Task: estimate the MACE-MPA-0 (machine-learned potential) result for ErSnO in P4/nmm.
Answer: bulk modulus 68 GPa

Q: What does HSE give for SrMg4Ge3 in P4/mmm?
A: The bulk modulus is 52 GPa.

Task: estimate the GGA-PBEsol result for Sr4Ni3P in Pmm2.
Answer: elastic Debye temperature 238.6 K

Q: What does GGA-PBEsol give for cubic Laves phase ScNi2?
A: The formation energy is -0.53 eV/atom.
In the lab, it shows a formation enthalpy of -129 kJ/mol (give or take 0.024, by direct synthesis calorimetry).

Task: estimate the r²SCAN result for Au2ZnO4 in Fd-3m (remark: doubtful: a missing or small moment may come from starting with too little spin, or none).
Answer: density of states within about 0.4 eV of the Fermi level 1.067 states/eV per atom

Task: estimate the EAM (force field) result for Ag7Cu in Cmmm.
Answer: volume 16.6 Å³/atom

Task: estimate the PET-OMat-S (machine-learned potential) result for MgMnZn in P4/nmm (remark: doubtful: it relaxed to a cell whose proportions differ from the given one's by over 8%).
Answer: shear modulus (Hill average) 29.99 GPa, Young's modulus (Hill average) 76.62 GPa, elastic constant C11 84.39 GPa, elastic constant C12 35.55 GPa, elastic constant C13 51.54 GPa and elastic constant C33 70.84 GPa

Q: What does HSE give for ordered MnSe0.5Te0.5 in P3m1 (using the Cd2SeTe cell parameters)?
A: The shear modulus (Hill average) is 15.20 GPa, the Young's modulus (Hill average) is 39.31 GPa, the elastic constant C11 is 52.94 GPa, the elastic constant C12 is 22.59 GPa, the elastic constant C13 is 19.19 GPa and the elastic constant C33 is 57.65 GPa.

Q: What does HSE06@PBE give for calcite-type InBO3 in R-3c (+2% uniaxial strain parallel to [1-100])?
A: The computed smallest direct gap is 5.000 eV.

Task: estimate the RPA@r²SCAN result for Cr3Pd in Pm-3n.
Answer: formation energy 0.16 eV/atom

Q: What does GGA-PBEsol give for Sb5Ga3N4As4 in R3m?
A: The volume is 21.8 Å³/atom.

Q: What does r²SCANh give for NaP3 in C2/m?
A: The computed band gap is 0.83 eV.